Computed values

With r²SCAN, we obtain for monoclinic Zn₅MgS₅Se (space group #8) a lattice constant a of 16.89 Å, a lattice constant b of 3.875 Å, a lattice constant c of 7.747 Å, a density of 3.972 g/cm³, a mean distance to the nearest neighbour of 2.354 Å and a β of the conventional cell of 103.2 °.

With LDA, we obtain for tetragonal AlZnBS₄ (space group #82) an elastic constant C13 of 63.84 GPa, an elastic constant C33 of 103.7 GPa, an elastic constant C44 of 56.35 GPa, a Poisson's ratio (Hill average) of 0.281, a longitudinal speed of sound in a polycrystal of 6.220 km/s and a transverse speed of sound in a polycrystal of 3.431 km/s.

Calculations on Sr4BrCl7 (space group P-43m) with PET-OMAD-S (machine-learned potential) yield a mean lattice thermal conductivity at 300 K of 1.503 W/(m K) and a mean lattice thermal conductivity at 300 K with a single isotope of each element of 1.508 W/(m K).

Calculations on Sn2Zn2SeTe3 (space group R3m) with rVV10 yield a volume of 30.3 Å³/atom.

With r²SCAN, we obtain for hexagonal Mo₃Ti₃Ge₂Si (space group #189) (under uniaxial strain of -1% in the [0001] direction) a density of states within about 0.2 eV of the Fermi level of 0.729 states/eV per atom, an energy relative to the unstrained cell of 1.013 meV/atom and a uniaxial stress, positive in tension of -2.189 GPa.

With r²SCAN, we obtain for orthorhombic Al₂In₂N₃As (space group #25) (remark: without LO-TO splitting) a highest zone-center phonon of 613 cm-1.

With HSE, we obtain for hexagonal niobium gold boride NbAuB (space group #189) (constrained to the NbNiB lattice) a calculated band gap of 0.00 eV.

With BEEF-vdW, we obtain for orthorhombic Ta₃Nb₅Au₂ intermetallic (space group #38) a calculated band gap of 0.00 eV.

Calculations on triclinic yttrium scandium sulfide YScS₄ (space group #2) with r²SCAN yield a volume of 21.3 Å³/atom.

Calculations on orthorhombic Mg₂ZnIn intermetallic (space group #65) with LDA yield a lowest optical phonon at the zone centre (negative if imaginary) of 51.28 cm⁻¹.

Experiment gives unstrained LuAuGe (P63mc) a = 4.378, c = 7.114 Å (diffraction). Calculations on LuAuGe (space group P63mc) (+2% uniaxial strain along [1-100]) with GGA-PBEsol yield a lattice constant a of 4.435 Å, a lattice constant c of 7.000 Å, a density of 12.57 g/cm³, a mean distance to the nearest neighbour of 2.711 Å, a shortest distance from Lu to its first shell of neighbours of 2.901 Å and a longest distance from Lu to its first shell of neighbours of 3.501 Å.

Calculations on MgY3N (space group Pm-3m) (+3% biaxial strain in the (001) plane) with PET-OMAD-S (machine-learned potential) yield an energy relative to the unstrained cell of 16.29 meV/atom and a mean in-plane stress, positive in tension of 3.720 GPa.

Experiment gives unstrained KTaO3 (cubic perovskite, Pm-3m) a refractive index of 2.24 (at 633 nm, 298 K). Calculations on cubic KTaO₃ (potassium tantalum oxide) (space group #221) (+1.2% shear deformation between [001] and [110]) with HSE06+BSE yield a refractive index at 589 nm with excitons of 2.348.

Calculations on hexagonal Sc₄C₂SbTe (space group #187) with SevenNet-0 (machine-learned potential) yield a formation energy of -0.88 eV/atom.

With GGA-PBEsol, we obtain for TaRe (space group Pm-3m) a volume of 16.0 Å³/atom.

Calculations on LiYTe2 (space group P4/mmm) with PET-MAD-S 1.6 (machine-learned potential) yield a lowest optical phonon at the zone centre (negative if imaginary) of 45.83 cm⁻¹.

With GGA-PBEsol, we obtain for monoclinic IrRhPt₁₀ intermetallic (space group #12) ((001) in-plane biaxial strain of +1.5%) a lowest optical phonon at the zone centre (negative if imaginary) of 84.77 cm⁻¹.

Calculations on monoclinic hafnium rhenium tin sulfide HfReSn₂S₈ (space group #12) with PET-MAD-S 1.6 (machine-learned potential) (remark: without LO-TO splitting) yield a highest zone-center phonon of 364 cm-1.

With rigid-ion Morse (force field), we obtain for Ba4SrO5 (space group I4/m) a lowest optical phonon at the zone centre (negative if imaginary) of 88.55 cm⁻¹.

Calculations on orthorhombic Hg₂BeSe₂Te (space group #44) with PET-OMat-S (machine-learned potential) yield a volume of 27.5 Å³/atom.

Calculations on monoclinic mercury nitride HgN₂ (space group #12) with RPA@r2SCAN yield a formation energy of 0.05 eV/atom.

Experimentally, Ti3Ag (P4/mmm) has a = 4.187, c = 3.95 Å (diffraction). With r²SCAN, we obtain for Ti3Ag (space group P4/mmm) a density of 6.113 g/cm³, a mean distance to the nearest neighbour of 2.865 Å, a lattice constant a of 2.911 Å, a lattice constant c of 8.059 Å and a mean distance from the Ag site to its 12 nearest neighbours of 2.912 Å.

With N12, we obtain for trigonal Hg₃Cd₃Se₅Te (space group #156) a volume of 30.0 Å³/atom.

Calculations on tetragonal tantalum niobium cobalt germanide TaNbCo₂Ge₂ (space group #115) with HSE yield a calculated band gap of 1.73 eV.